Nb1 O5 Ta1 (space group Cmmm) / DFT (r2SCAN) / average volume per atom 18.8 Å3/atom
Au3 Sb4 Y3 (space group I-43d), (001) in-plane biaxial strain of -1.2% / DFT-PBEsol / average volume per atom 23.2 Å3/atom; vs experiment: unstrained Au3 Sb4 Y3 (I-43d): volume 23.66 Å³/atom (diffraction)
Al2 Ge2 Te5 (space group P-3m1), P = 4 GPa / DFT (LDA) / average volume per atom 23.7 Å3/atom
Ni1 Si2 Zr1 (space group Pmn21), (100) in-plane biaxial strain of +1.5% / DFT-PBE / average volume per atom 14.8 Å3/atom
cubic ZnIn2S4 (space group Fd-3m) / SevenNet-l3i5 (machine-learned potential) / average volume per atom 22.2 Å3/atom; vs experiment: volume 21.21 Å³/atom (diffraction)
Cu1 F6 Fe1 Zn1 (space group P42nm) / PBE+U / average volume per atom 12.2 Å3/atom
Hf1 Mo1 N4 W2 (space group P3m1) / PET-MAD-S 1.6 (machine-learned potential) / average volume per atom 10.4 Å3/atom
hcp iridium / PET-MAD-S 1.6 (machine-learned potential) / average volume per atom 14.4 Å3/atom; vs experiment: Ir (Fm-3m): volume 14.15 Å³/atom (diffraction)